{"compound": "L10 MgIn", "measured": "volume 23.03 Å³/atom (diffraction)", "method": "MACE-MPA-0 (machine-learned potential)", "atomic volume [A^3/atom]": 23.5}
{"compound": "trigonal In₂NP", "space_group": "P3m1", "system": "ε_biax = +1.5% in the (0001) plane, all other strains zero", "method": "DFT-PBEsol", "lowest zone-centre optic mode frequency (negative when imaginary) [cm⁻¹]": 42.42}
{"compound": "cubic rubidium lead zinc fluoride Rb₂PbZnF₆", "space_group": "Fm3̄m", "method": "DD-r2SCANH", "theoretical VBM–CBM gap [eV]": 7.75}
{"compound": "hexagonal Sr₃BSbO₃", "space_group": "P6₃/mmc", "method": "PET-OMat-S (machine-learned potential)", "lowest zone-centre optic mode frequency (negative when imaginary) [cm⁻¹]": 54.03, "mean phonon thermal conductivity κph at a temperature of 300 K [W/m-K]": 1.774, "lattice contribution to the thermal conductivity normal to the c axis at 300 K [W/m-K]": 1.793, "c-axis lattice thermal conductivity at 300 K [W/m-K]": 1.738, "average lattice thermal conductivity of the isotopically pure crystal at 300 K [W/m-K]": 1.797}
{"compound": "monoclinic NaHS", "space_group": "P2₁/m", "method": "DFT-r2SCAN", "total (electronic + ionic) dielectric constant": 7.3}
{"compound": "cubic intermetallic Pd₂NiSn", "space_group": "Fm3̄m", "method": "MACE-MPA-0 (machine-learned potential)", "remark": "without LO-TO splitting", "top zone-centre optical mode [cm⁻¹]": 176}
{"compound": "cubic intermetallic HfAuCuZn", "space_group": "F4̄3m", "method": "r2SCAN+SOC", "DOS within ~0.2 eV of EF [states/eV per atom]": 0.344, "avg. Fermi velocity vF [10⁵ m/s]": 5.992}
{"compound": "tetragonal La₂AsTe", "space_group": "P4/mmm", "method": "DFT-PBEsol", "remark": "without LO-TO splitting", "top zone-centre optical mode [cm⁻¹]": 179}
{"compound": "cubic sodium gold oxide Na₃AuO", "space_group": "Pm3̄m", "method": "BLYP+D3(BJ)", "atomic volume [A^3/atom]": 17.5}
{"compound": "rock-salt MgSe", "system": "ε_biax = +3% in the (110) plane", "method": "DFT-PBEsol", "strain energy [meV per atom]": 14.73, "⟨σ∥⟩ (tension positive) [GPa]": 3.766}
{"compound": "trigonal tin selenide SnSe", "space_group": "P3m1", "method": "rMS-RPBEl", "DOS within ~0.2 eV of EF [states/eV per atom]": 0.051}
{"compound": "tetragonal intermetallic MnAgZnIn", "space_group": "P4mm", "system": "-2.25% strain along the [110] axis, no transverse cell relaxation", "method": "PBEsol+DMFT", "max. long-lived d moment (PM state) [μ_B]": 3.232, "largest instantaneous d-shell magnetic moment [μ_B]": 3.421}
{"compound": "tetragonal indium gallium nitride InGa₃N₄", "space_group": "P4̄m2", "system": "uniaxial strain ∥ [100]: +2.25%", "measured": "In0.25Ga0.75N (alloy, wurtzite, P63mc): band gap 2.71 eV (film, spectroscopic ellipsometry)", "method": "SCAN0", "theoretical min. direct gap [eV]": 2.830}
{"compound": "tetragonal intermetallic Co₃CuAl₂", "space_group": "P4mm", "method": "DFT-PBEsol", "ΔHf [eV/atom]": -0.24}
{"compound": "Cu2ZnSnSe4", "space_group": "I-42m", "system": "-2.4% uniaxial strain along [110]", "measured": "unstrained Cu2ZnSnSe4 (I-42m): volume 22.93 Å³/atom (diffraction)", "method": "HISS", "atomic volume [A^3/atom]": 22.8}
{"compound": "cubic Hf₄BN₃", "space_group": "Pm3̄m", "method": "PET-OMAD-S (machine-learned potential)", "lowest zone-centre optic mode frequency (negative when imaginary) [cm⁻¹]": 138.6}